Calculated properties

Within DFT-PBEsol, tetragonal LuYAl2O6 [I-42m] is found to have a theoretical minimum direct energy gap of 3.743 eV.

orthorhombic PbSrHf2O6 [Amm2] was studied in DFT-PBE, where its theoretical minimum direct energy gap equals 3.651 eV.

GeBiSbTe4 [R3m] (-1.6% biaxial strain in the (0001) plane) was studied in rVV10 (remark: doubtful: the gap is so narrow that the bands may be crossed or inverted), where its theoretical minimum direct energy gap equals 0.145 eV. Experiment gives unstrained GeBiSbTe4 (trigonal, R-3m) a band gap of 0.2 eV.

Within DFT-PBEsol, monoclinic ordered Ti0.5Zr0.5O2 [Pc] is found to have a theoretical minimum direct energy gap of 2.931 eV. Experimentally, Ti0.5Zr0.5O2 (alloy, Pbcn) has a band gap of 3.65 eV (diffuse reflectance at room temperature).

tetragonal SrSnHf2O6 [P4/mmm] was studied in HSE06@PBE, where its theoretical minimum direct energy gap equals 4.175 eV.

Within DFT (LDA), orthorhombic ordered AlP0.5As0.5 [Pmn21] is found to have a theoretical minimum direct energy gap of 1.555 eV.

wurtzite BAs (+2.4% equibiaxial strain in (0001), other strain components zero) was studied in HSE06@PBE, where its theoretical minimum direct energy gap equals 2.411 eV. When unstrained BAs (F-43m) is measured, the smallest direct gap is 4.12 eV (298 K, ellipsometry).

Within DFT-PBE, orthorhombic Cs2AuInCl6 [Pmn21] (fixed Cs2AuInBr6 cell) is found to have a theoretical minimum direct energy gap of 1.093 eV.